DFT results

Within harmonic phonons (r2SCAN, with PBEsol+U's Born charges), FeGaTeO6 (P-31c) is found to have a min ω_opt(Γ) (r2SCAN, < 0 if imaginary) of 116 1/cm, a maximum Γ-point phonon frequency ω_max (r²SCAN, no non-analytic term correction) of 728 1/cm, a r2SCAN frequency of the softest cell-doubling mode (imaginary shown as negative) of 74 1/cm, a r2SCAN imaginary soft-mode frequency (most negative value, 0 if none) of 0 1/cm, a r²SCAN maximum phonon frequency ω_max of 730 1/cm and a phonon DOS centroid (r2SCAN) of 395 1/cm.

Within r2SCAN, harmonic, YCu4Au8 (No. 139) is found to have a min ω_opt(Γ) (r2SCAN, < 0 if imaginary) of 41 1/cm, a maximum Γ-point phonon frequency ω_max (r²SCAN, no non-analytic term correction) of 224 1/cm, a r2SCAN frequency of the softest cell-doubling mode (imaginary shown as negative) of 24 1/cm, a r2SCAN imaginary soft-mode frequency (most negative value, 0 if none) of 0 1/cm, a r²SCAN maximum phonon frequency ω_max of 235 1/cm and a phonon DOS centroid (r2SCAN) of 109 1/cm.

Within r2SCAN, harmonic, Ti2ZnN (No. 194) is found to have a min ω_opt(Γ) (r2SCAN, < 0 if imaginary) of 85 1/cm, a maximum Γ-point phonon frequency ω_max (r²SCAN, no non-analytic term correction) of 612 1/cm, a r2SCAN frequency of the softest cell-doubling mode (imaginary shown as negative) of 49 1/cm, a r2SCAN imaginary soft-mode frequency (most negative value, 0 if none) of 0 1/cm, a r²SCAN maximum phonon frequency ω_max of 624 1/cm and a phonon DOS centroid (r2SCAN) of 306 1/cm.

Within r2SCAN, harmonic, La3SbI3 (No. 214) is found to have a min ω_opt(Γ) (r2SCAN, < 0 if imaginary) of 31 1/cm, a maximum Γ-point phonon frequency ω_max (r²SCAN, no non-analytic term correction) of 171 1/cm, a r2SCAN frequency of the softest cell-doubling mode (imaginary shown as negative) of 23 1/cm, a r2SCAN imaginary soft-mode frequency (most negative value, 0 if none) of 0 1/cm, a r²SCAN maximum phonon frequency ω_max of 171 1/cm and a phonon DOS centroid (r2SCAN) of 90 1/cm.

Within r2SCAN, harmonic, Hf5IrSb2 (No. 140) is found to have a min ω_opt(Γ) (r2SCAN, < 0 if imaginary) of -50 1/cm, a maximum Γ-point phonon frequency ω_max (r²SCAN, no non-analytic term correction) of 216 1/cm, a r2SCAN frequency of the softest cell-doubling mode (imaginary shown as negative) of -38 1/cm, a r2SCAN imaginary soft-mode frequency (most negative value, 0 if none) of -50 1/cm and a r²SCAN maximum phonon frequency ω_max of 216 1/cm.

Within r2SCAN, harmonic, Ru2VSi (No. 225) is found to have a min ω_opt(Γ) (r2SCAN, < 0 if imaginary) of 256 1/cm, a maximum Γ-point phonon frequency ω_max (r²SCAN, no non-analytic term correction) of 310 1/cm, a r2SCAN frequency of the softest cell-doubling mode (imaginary shown as negative) of 147 1/cm, a r2SCAN imaginary soft-mode frequency (most negative value, 0 if none) of 0 1/cm, a r²SCAN maximum phonon frequency ω_max of 405 1/cm and a phonon DOS centroid (r2SCAN) of 232 1/cm.

Within r2SCAN, harmonic, delafossite LaCuO2 (No. 166) is found to have a min ω_opt(Γ) (r2SCAN, < 0 if imaginary) of 115 1/cm, a maximum Γ-point phonon frequency ω_max (r²SCAN, no non-analytic term correction) of 651 1/cm, a r2SCAN frequency of the softest cell-doubling mode (imaginary shown as negative) of 22 1/cm, a r2SCAN imaginary soft-mode frequency (most negative value, 0 if none) of 0 1/cm, a r²SCAN maximum phonon frequency ω_max of 709 1/cm and a phonon DOS centroid (r2SCAN) of 268 1/cm. As measured, it has a highest zone-centre phonon of 652 cm⁻¹ (3-layer polytype, powder, Raman).

Within r2SCAN, harmonic, Mn2Fe3Al4 (No. 164) is found to have a min ω_opt(Γ) (r2SCAN, < 0 if imaginary) of 81 1/cm, a maximum Γ-point phonon frequency ω_max (r²SCAN, no non-analytic term correction) of 378 1/cm, a r2SCAN frequency of the softest cell-doubling mode (imaginary shown as negative) of -21 1/cm, a r2SCAN imaginary soft-mode frequency (most negative value, 0 if none) of -21 1/cm and a r²SCAN maximum phonon frequency ω_max of 395 1/cm.

lanthanum orthovanadate (LaVO4) (No. 88) was studied in r2SCAN, harmonic, where its min ω_opt(Γ) (r2SCAN, < 0 if imaginary) equals 106 1/cm, its maximum Γ-point phonon frequency ω_max (r²SCAN, no non-analytic term correction) equals 851 1/cm, its r2SCAN frequency of the softest cell-doubling mode (imaginary shown as negative) equals 69 1/cm, its r2SCAN imaginary soft-mode frequency (most negative value, 0 if none) equals 0 1/cm, its r²SCAN maximum phonon frequency ω_max equals 913 1/cm and its phonon DOS centroid (r2SCAN) equals 365 1/cm. When LaVO4 (monazite, P21/c) is measured, the highest zone-centre phonon is 881 cm⁻¹ (infrared).

Within r2SCAN, harmonic, Zr3BiO (No. 63) is found to have a min ω_opt(Γ) (r2SCAN, < 0 if imaginary) of 59 1/cm, a maximum Γ-point phonon frequency ω_max (r²SCAN, no non-analytic term correction) of 407 1/cm, a r2SCAN frequency of the softest cell-doubling mode (imaginary shown as negative) of 31 1/cm, a r2SCAN imaginary soft-mode frequency (most negative value, 0 if none) of 0 1/cm, a r²SCAN maximum phonon frequency ω_max of 408 1/cm and a phonon DOS centroid (r2SCAN) of 170 1/cm.

Within r2SCAN, harmonic, α'-distrontium silicate is found to have a min ω_opt(Γ) (r2SCAN, < 0 if imaginary) of -58 1/cm, a maximum Γ-point phonon frequency ω_max (r²SCAN, no non-analytic term correction) of 978 1/cm, a r2SCAN frequency of the softest cell-doubling mode (imaginary shown as negative) of -61 1/cm, a r2SCAN imaginary soft-mode frequency (most negative value, 0 if none) of -61 1/cm and a r²SCAN maximum phonon frequency ω_max of 1033 1/cm.

Ba4Nb3O10 (I4/mmm) was studied in r2SCAN, harmonic, where its min ω_opt(Γ) (r2SCAN, < 0 if imaginary) equals 57 1/cm, its maximum Γ-point phonon frequency ω_max (r²SCAN, no non-analytic term correction) equals 549 1/cm, its r2SCAN frequency of the softest cell-doubling mode (imaginary shown as negative) equals 28 1/cm, its r2SCAN imaginary soft-mode frequency (most negative value, 0 if none) equals 0 1/cm, its r²SCAN maximum phonon frequency ω_max equals 659 1/cm and its phonon DOS centroid (r2SCAN) equals 290 1/cm.

Ge7RuF32 (No. 217) was studied in r2SCAN+rVV10, harmonic (remark: relaxed again to a volume 8% smaller than its try's), where its min ω_opt(Γ) (r2SCAN, < 0 if imaginary) equals -14 1/cm, its maximum Γ-point phonon frequency ω_max (r²SCAN, no non-analytic term correction) equals 789 1/cm, its r2SCAN frequency of the softest cell-doubling mode (imaginary shown as negative) equals -63 1/cm, its r2SCAN imaginary soft-mode frequency (most negative value, 0 if none) equals -63 1/cm and its r²SCAN maximum phonon frequency ω_max equals 798 1/cm.

Within r2SCAN, harmonic, AgCuGa2O4 (No. 187) is found to have a min ω_opt(Γ) (r2SCAN, < 0 if imaginary) of 44 1/cm, a maximum Γ-point phonon frequency ω_max (r²SCAN, no non-analytic term correction) of 741 1/cm, a r2SCAN frequency of the softest cell-doubling mode (imaginary shown as negative) of 20 1/cm, a r2SCAN imaginary soft-mode frequency (most negative value, 0 if none) of 0 1/cm, a r²SCAN maximum phonon frequency ω_max of 758 1/cm and a phonon DOS centroid (r2SCAN) of 338 1/cm.

Within r2SCAN, harmonic, Ti2SnO6 (No. 136) is found to have a min ω_opt(Γ) (r2SCAN, < 0 if imaginary) of -63 1/cm, a maximum Γ-point phonon frequency ω_max (r²SCAN, no non-analytic term correction) of 793 1/cm, a r2SCAN frequency of the softest cell-doubling mode (imaginary shown as negative) of -67 1/cm, a r2SCAN imaginary soft-mode frequency (most negative value, 0 if none) of -67 1/cm and a r²SCAN maximum phonon frequency ω_max of 798 1/cm.

Within r2SCAN, harmonic, SrFe31 (No. 225) is found to have a min ω_opt(Γ) (r2SCAN, < 0 if imaginary) of 79 1/cm, a maximum Γ-point phonon frequency ω_max (r²SCAN, no non-analytic term correction) of 284 1/cm, a r2SCAN frequency of the softest cell-doubling mode (imaginary shown as negative) of 54 1/cm, a r2SCAN imaginary soft-mode frequency (most negative value, 0 if none) of 0 1/cm, a r²SCAN maximum phonon frequency ω_max of 287 1/cm and a phonon DOS centroid (r2SCAN) of 195 1/cm.